With PET-MAD-S 1.6 (machine-learned potential), we obtain for trigonal In4Ga2P3Sb3 (space group P3m1) a lowest optical phonon at the zone centre (negative if imaginary) of 26.01 cm⁻¹.
Calculations on rhombohedral ScZnInO4 (space group R3m) with DFT-PBEsol (remark: without LO-TO splitting) yield a highest zone-center phonon of 626 cm⁻¹.
Calculations on tetragonal SnCdSe2 (space group P4/mmm) with DFT-PBEsol (remark: doubtful) yield a mean Fermi velocity of 6.740 10⁵ m/s.
With DFT-PBE, we obtain for rhombohedral Zr4NbN5 (space group R-3m) (remark: doubtful: it includes the strain energy of another functional's geometry) a formation energy of -1.57 eV per atom.
With DFT-PBEsol, we obtain for monoclinic HfTi2Nb3C5N (space group Cm) a density of states within about 0.4 eV of the Fermi level of 0.295 states/eV per atom.
With DFT-PBEsol, we obtain for MgZn2O3 (space group Cmc21) (Cmc21 order with 56% unlike pairs) a volume of 11.9 Å³ per atom.
With PBE0, we obtain for NaLiNb2O6 (space group R3) a theoretical band gap of 5.32 eV.
Calculations on rhombohedral Ta2NbVC3 (space group R3m) (under 10 GPa pressure) with DFT-PBEsol yield a lattice constant a of 3.047 Å, a lattice constant c of 29.23 Å, a density of 11.48 g/cm³ and a mean distance to the nearest neighbour of 2.121 Å.
With DFT (LDA), we obtain for cubic MnZn3 (space group Pm-3m) (remark: not the ground state) a density of states within about 0.2 eV of the Fermi level of 0.523 states/eV per atom, a mean Fermi velocity of 5.074 10⁵ m/s, a spin polarisation near the Fermi level of -16.35 %, a largest spin moment on one atom of 2.802 μB, a Poisson's ratio (Hill average) of 0.274 and a longitudinal speed of sound in a polycrystal of 4.974 km/s. Experiment gives MnZn3 (α) an ordered moment of 2.5 μB (for Mn, neutron diffraction).
With DFT-r2SCAN, we obtain for awaruite (Ni3Fe) a volume of 10.8 Å³ per atom. When it is measured, the volume is 11.14 Å³/atom (diffraction).
Calculations on trigonal YScGaN3 (space group P3m1) with GW (G₀W₀@LDA) yield a theoretical band gap of 1.78 eV.
With DFT-PBEsol, we obtain for Li4NCl (space group R-3m) (-1% biaxial strain in the (0001) plane) a static dielectric constant of 9.2.
Calculations on cubic SnSi7 (space group P-43m) (-1% biaxial strain parallel to (001)) with DFT (LDA) (remark: without LO-TO splitting) yield a highest zone-center phonon of 492 cm⁻¹.
With rev-vdW-DF2, we obtain for orthorhombic MgGeO2 (space group Cmc21) (+1.5% axial strain in the [010] direction) a hole mass (harmonic mean over directions) of 0.992 m_e, an energy relative to the unstrained cell of 0.487 meV/atom and a uniaxial stress, positive in tension of 1.051 GPa.
Calculations on tetragonal HZO (space group P-4m2) with GW (G₀W₀@LDA) yield a theoretical band gap of 6.07 eV.
With DFT-PBEsol, we obtain for rhombohedral MnAl2TiO6 (space group R3) a formation energy of -2.75 eV per atom.